Computed values

r2SCAN meta-GGA run on Bi2S3 (Pccn, orthorhombic) finished: hole effective mass mh* harmonically averaged over directions = 0.523 mₑ
WC run on VPd6In (P4/mmm, tetragonal) finished: density of states N(E) averaged over approximately EF ± 0.2 eV = 0.595 states/eV per atom, degree of spin polarisation around EF = 45.01 %, max. atomic spin moment ms = 0.659 μB
HSE06 hybrid DFT run on Cs4Ta3NbO12 (Im-3m, cubic) finished: mass per unit volume = 8.198 g/cc, ⟨dNN⟩ = 2.219 Å, unit-cell edge length a = 8.197 Å, average nearest-neighbor distance at the 12-coordinate Cs site = 2.898 Å
rMS-RPBEl run on PbTi2GeO6 (Fm-3m, cubic), P = 8 GPa (remark: doubtful) finished: average electron effective mass = 0.66 mₑ
PBEsol+D3(BJ) run on SrCuSeF (P4/nmm, tetragonal) finished: volume = 16.9 Å³ per atom; vs expt.: volume 18.25 Å³/atom (diffraction)
DFT (PBEsol) run on UCo2Ni2Pb (Imm2, orthorhombic) finished: magnetization M = 0.02 Bohr magnetons per atom
r2SCAN meta-GGA run on Mg6S5Te (C2, monoclinic) finished: average electron effective mass = 0.30 mₑ
MS-PBEl run on Ni3Si (Pm-3m, cubic), (110) plane strained biaxially by +1% finished: density of states N(E) averaged over approximately EF ± 0.2 eV = 0.562 states/eV per atom, average electron speed at the Fermi level = 1.606 10⁵ m/s, strain-induced change in total energy = 3.017 meV atom⁻¹, mean in-plane normal stress in the tension-positive convention = 4.552 GPa
BEEF-vdW run on Hf2ZrGe2 (P4/mbm, tetragonal) finished: formation energy per atom = -0.69 eV atom⁻¹
N12 run on Ru2PdNiSiGe3 (P1), P1 order with 17% unlike pairs (remark: doubtful: it includes the strain energy of another functional's geometry) finished: E − E(Cm ordering) = -7.680 meV atom⁻¹
DFT (PBEsol) run on CoAl2Si2 (C2/m) finished: density of states N(E) averaged over approximately EF ± 0.2 eV = 0.292 states/eV per atom
PET-MAD-S 1.6 (machine-learned potential) run on HfTi2PdNi3P4 (Pm, monoclinic), (001) plane strained biaxially by -1% finished: strain-induced change in total energy = 2.511 meV atom⁻¹, mean in-plane normal stress in the tension-positive convention = -2.885 GPa
MGGAC run on Y2Mn3NiSi4 (P-4m2, tetragonal) finished: density of states N(E) averaged over approximately EF ± 0.2 eV = 0.440 states/eV per atom, degree of spin polarisation around EF = -7.29 %, max. atomic spin moment ms = 3.181 μB
HSE06 hybrid DFT run on Mn4Pt2ZnCu (C222, orthorhombic) finished: density of states N(E) averaged over approximately EF ± 0.2 eV = 0.238 states/eV per atom, degree of spin polarisation around EF = -3.47 %, max. atomic spin moment ms = 4.400 μB
r2SCAN meta-GGA run on B20 PtAl (P2_13, cubic), +1% [110] uniaxial strain finished: volume = 14.6 Å³ per atom
HSEsol run on Pt5Cu (P-62m, hexagonal) finished: density of states N(E) averaged over approximately EF ± 0.2 eV = 1.172 states/eV per atom
HSE06 hybrid DFT run on Ga4B3P7 (R3, rhombohedral), in the unit cell of Ga4B3As7 finished: ⟨dNN⟩ = 2.169 Å, d_avg (P site to first-shell neighbours) = 2.147 Å
DD-RSH-CAM run on CsICl6 (R-3, rhombohedral), (0001) plane strained biaxially by -4.5% finished: calculated E_gap = 4.29 eV
r²SCAN+SOC run on HfZn3Ga3 (R-3m, rhombohedral), (0001) plane strained biaxially by -1.5% finished: volume = 17.3 Å³ per atom
non-SCC DFTB+LJ (tight binding) run on C8H4N2 (P21/c), at 3 GPa finished: calculated minimum direct energy gap = 3.900 eV
DFT (PBEsol) run on KTaN2 (Fd-3m) finished: B0 = 105 GPa
rev-vdW-DF2 run on Ga2STe2 (C2/m) finished: calculated minimum direct energy gap = 0.812 eV
PET-OMAD-S (machine-learned potential) run on AlYCu2 (Fm-3m, cubic) finished: volume = 16.2 Å³ per atom
MACE-MPA-0 (machine-learned potential) run on VCrPt6 (P4/mmm), +1.5% biaxial strain in the (001) plane finished: strain-induced change in total energy = 6.680 meV atom⁻¹, mean in-plane normal stress in the tension-positive convention = 4.505 GPa